Calculated properties

Be3B2C4N4 in C2 was studied in r²SCAN+rVV10, where its magnetic moment equals 0.00 μB per atom.

KNbB$_{2}$O$_{6}$ in Cm was studied in r2SCAN meta-GGA, where its ion-clamped dielectric constant equals 3.14.

Within the learned potential PET-OMATPES, at its own relaxed structure and not DFT's, Mg$_{4}$CrRh$_{6}$Ge$_{6}$ in Im$\bar{3}$m is found to have a volume after relaxation with a machine learning potential of 15.72 A^3/atom, a MLFF-predicted E$_{form}$ after MLFF relaxation of -0.518 eV/atom and a machine-learned force field energy above the hull of competing phases at MLFF-optimised geometries of 56 meV per atom.

Within r2SCAN meta-GGA, ThIr$_{2}$Zn$_{2}$ in I4/mmm is found to have a calculated E$_{g}$ of 0.00 eV.

Within r2SCAN meta-GGA, MgAg$_{2}$Cd in Fm$\bar{3}$m is found to have a room-temperature resistivity of 4.5 μΩ cm.

Within r2SCAN meta-GGA, Sr4Zr3(CN2)10 in Pc is found to have a ρ$_{calc}$ of 2.74 g cm⁻³, a decomposition energy (negative if stable) of 27 meV per atom and a cohesive energy E$_{c}$ of 6.07 eV/atom.

Within r2SCAN meta-GGA, Tl$_{2}$Ba$_{2}$O$_{5}$ in Pnma is found to have a ρ$_{calc}$ of 7.67 g cm⁻³, a decomposition energy (negative if stable) of -21 meV per atom and a cohesive energy E$_{c}$ of 4.26 eV/atom.

Within r2SCAN meta-GGA, LuZn$_{3}$Ga in I4mm is found to have a cell volume per atom of 17.2 A^3/atom.

Eu$_{2}$SnCl$_{6}$ in Immm was studied in r²SCAN+rVV10, where its E$_{f}$ equals -2.26 eV/atom.

Within r²SCAN+rVV10, KNaTe$_{2}$ in P6$_{3}$/mmc is found to have a m*$_{DOS}$,e of 0.38 m0, a smallest principal value of the conduction-band effective mass tensor of 0.23 m0, a heaviest principal electron mass of 0.57 m0, an energy of the next band above the CBM at the same k-point, relative to the CBM of 1.68 eV, a hole DOS mass of 1.64 m0 and a m$_{h}$* along the lightest direction of 0.81 m0.

Within rev-vdW-DF2, mixed-valence perovskite CsAuCl$_{3}$ is found to have a magnetic moment of 0.00 μB per atom.

Experiment gives ZnAl2S4 (Fd-3m) a band gap of 3.42 eV (spinel). Within GW (G0W0 from r²SCAN), ZnAl$_{2}$S$_{4}$ in Fd$\bar{3}$m is found to have a calculated E$_{g}$ of 3.98 eV.

Experiment gives F6Rb2Th (P-62m) a volume of 17.29 Å³/atom (diffraction). Within r²SCAN+rVV10, F6Rb2Th in P-62m, hexagonal is found to have a cell volume per atom of 16.9 A^3/atom.

Zr$_{2}$CuSi$_{4}$ in Cmcm was studied in r2SCAN meta-GGA, where its ρ$_{calc}$ equals 5.31 g cm⁻³, its decomposition energy (negative if stable) equals 5 meV per atom, its cohesive energy E$_{c}$ equals 5.45 eV/atom and its D(E$_{F}$) equals 0.27 per eV per atom.

Ca$_{4}$Sb$_{3}$ in I$\bar{4}$3d was studied in PBEsol, at 300 K with vibrations, where its PBEsol volume at 300 K including vibrational effects equals 29.74 A^3/atom.

KPb3SbTe5 in C2/m was studied in r²SCAN+rVV10, where its ρ$_{calc}$ equals 6.77 g cm⁻³, its decomposition energy (negative if stable) equals 14 meV per atom and its cohesive energy E$_{c}$ equals 3.08 eV/atom.

NaNbWO$_{6}$ in P1 was studied in r2SCAN meta-GGA, where its magnetic moment equals 0.00 μB per atom.

Within HSE06 hybrid DFT, RbSbClF$_{5}$ in Cmcm is found to have a calculated minimum direct band gap of 5.62 eV.

Within r²SCAN+rVV10, LaScSb in I4/mmm is found to have a ρ$_{calc}$ of 5.91 g cm⁻³, a cohesive energy E$_{c}$ of 4.79 eV/atom and a D(E$_{F}$) of 0.698 per eV per atom.

Within r2SCAN meta-GGA, AuPb in P6$_{3}$/mmc is found to have an E$_{f}$ of -0.11 eV/atom.

BaTiO2F2 in Cc was studied in r2SCAN meta-GGA, where its E$_{f}$ equals -3.72 eV/atom.

Within HSE06 hybrid DFT, AgZr$_{2}$S$_{3}$Cl$_{3}$ in P31m is found to have a calculated minimum direct band gap of 3.15 eV.

Within r2SCAN meta-GGA, CsZn2(BO3)F2 in R32 is found to have an E$_{f}$ of -2.38 eV/atom.

Within r2SCAN meta-GGA, Zr$_{6}$CoBi$_{2}$ in P$\bar{6}$2m is found to have a charge-current spin polarization P$_{j}$ (majority spin positive) of 0.0 %, a lowest intraband plasma frequency over all polarization directions of 1.75 eV, a maximum plasma frequency over all directions of 4.75 eV, a product of bulk resistivity and electron mean free path of 18.4 10⁻¹⁶ Ω m², a ρλ along the best axis of 7.9 10⁻¹⁶ Ω m² and a ρλ along the worst axis of 55.0 10⁻¹⁶ Ω m².